compound & space group & case & theory & remark & result & experimental value \\
\hline
AuSn & P6/mmm & - & r²SCAN & - & electronic DOS in a window of about ±0.2 eV centered on the Fermi energy 0.465 states/eV per atom & - \\
SrCu2O2 & I41/amd & -2% uniaxial strain along [001] & rigid-ion Morse (force field) & doubtful: it relaxed to a cell whose proportions differ from the given one's by over 8% & cell volume per atom 14 Å3/atom & - \\
LuAlTa2O8 & Cmmm & on the lattice of ScAlTa2O8 & HSE06 & - & average nearest-neighbour interatomic distance 1.943 Å; average Lu-site bond length (6 nearest neighbors) 2.154 Å & - \\
MnLiCsTe2 & I-4m2, no. 119 & - & HSE06 & not the ground state & net magnetization 1.0 μB per atom & - \\
BAl4Sb5 & Cm, no. 8 & - & r²SCAN & - & cell volume per atom 27 Å3/atom & - \\
YClBr2 & C2/m, no. 12 & +2.25% biaxial strain in the (001) plane & rVV10 & without LO-TO splitting & highest phonon wavenumber at q = 0 (without LO–TO splitting) 250 1/cm & - \\
A15 AuV3 & - & -1.2% biaxial strain in the (001) plane & r²SCAN+SOC & - & cell volume per atom 14 Å3/atom & unstrained AuV3 (Pm-3m): volume = 15.57 Å³/atom (diffraction) \\
ordered InAs0.8Sb0.2 & I-4, no. 82 & +1.2% shear strain between [001] and [110] & PET-OMat-S (machine-learned potential) & - & elastic strain energy 0.452 meV/atom; τ_shear 0.386 GPa & - \\
Sc2SrTe4 & P2/m, no. 10 & - & r²SCAN & - & harmonic average of the effective mass of holes over crystal directions 0.285 m0 & - \\
InCd2KTe2Se2 & Fmm2, no. 42 & - & HSE06 & - & calculated band-gap energy 1.5 eV & - \\
RbC2N2Br & C2/m, no. 12 & -2.25% biaxial strain in the (001) plane & HSE06 & - & calculated band-gap energy 6.7 eV & - \\
AlTlS2 & I4/mcm, no. 140 & - & AM05 & without LO-TO splitting & highest phonon wavenumber at q = 0 (without LO–TO splitting) 497 1/cm & - \\
ordered GeS0.2Se0.6Te0.2 & R3m, no. 160 & at 1.5 GPa & HSEsol+SOC & - & cell volume per atom 22 Å3/atom & - \\
BaMg2S3 & P-3m1 & - & PET-OMat-S (machine-learned potential) & - & polycrystalline shear modulus in the Voigt-Reuss-Hill approximation 32.53 GPa; VRH-averaged elastic modulus E 82.12 GPa; elastic constant C11 93.14 GPa; elastic constant C12 42.48 GPa; elastic constant C13 31.45 GPa; elastic constant C33 122.2 GPa & - \\
L12 InAg3 & - & +1.8% shear strain between [110] and [001] & HSE06 & - & electronic DOS in a window of about ±0.2 eV centered on the Fermi energy 0.245 states/eV per atom; mean carrier speed at the Fermi energy 14.21 10⁵ m/s; elastic strain energy 0.959 meV/atom; τ_shear 0.931 GPa & - \\
InGa2BN4 & R3m & - & LDA & - & cell volume per atom 11 Å3/atom & - \\